Computed values

Calculations on monoclinic TiTaSi2 in No. 6 (at 2.5 gigapascals) with PBE yield a V/N of 15.1 Å³/atom.
Calculations on cubic Co3Sb4O6F6 in No. 217 with PBE+U yield a V/N of 15.0 Å³/atom. Measurements on it find a volume of 14.38 Å³/atom (293 K, diffraction).
Calculations on monoclinic KScCd2F8 in No. 8 (-1.5% axial strain in the [010] direction) with PBE yield a V/N of 19.6 Å³/atom.
Calculations on rhombohedral LiAgTa2O6 in No. 146 ((0001)-plane biaxial strain: -0.5%) with PBEsol yield an average electron effective mass of 0.87 m0.
With MACE-MPA-0 (machine-learned potential), we obtain for rhombohedral Mn4SSeTe2 in No. 160 a Voigt–Reuss–Hill shear modulus of 14.73 GPa, an E_VRH of 38.96 GPa, an elastic tensor component C11 of 60.07 GPa, an elastic tensor component C12 of 26.30 GPa, an elastic tensor component C13 of 23.33 GPa and an elastic tensor component C33 of 62.99 GPa.
Calculations on RbScCuN2 in P-4m2 with MACE-MPA-0 (machine-learned potential) yield a wavenumber of the lowest-lying optical phonon at the Brillouin zone centre (negative if imaginary) of 56.18 1/cm.
Calculations on inverse perovskite La3InN ((001)-plane biaxial strain: -1%) with MACE-MPA-0 (machine-learned potential) (remark: without LO-TO splitting) yield an ω_max(Γ) of 186 1/cm.
Calculations on mu-Ta7Fe6 (FM ordering) with TPSS yield a calculated Eg of 0.00 eV.
Calculations on rhombohedral In2Al3PSb4 in No. 160 with PET-OMat-S (machine-learned potential) (remark: without LO-TO splitting) yield an ω_max(Γ) of 404 1/cm.
With PW91, we obtain for half-Heusler YPtBi (+1.6% axial strain in the [001] direction) (remark: without LO-TO splitting) an ω_max(Γ) of 154 1/cm.
With r²SCAN, we obtain for a sheet of WMoTe4 (+1.6% biaxial strain in its plane) a strain energy of 6.260 meV/atom and a mean in-plane 2D stress (positive = tensile) of 1.661 N/m.
Calculations on cubic perovskite CsMgF3 (+1.5% axial strain in the [111] direction) with PBEsol yield a V/N of 14.8 Å³/atom.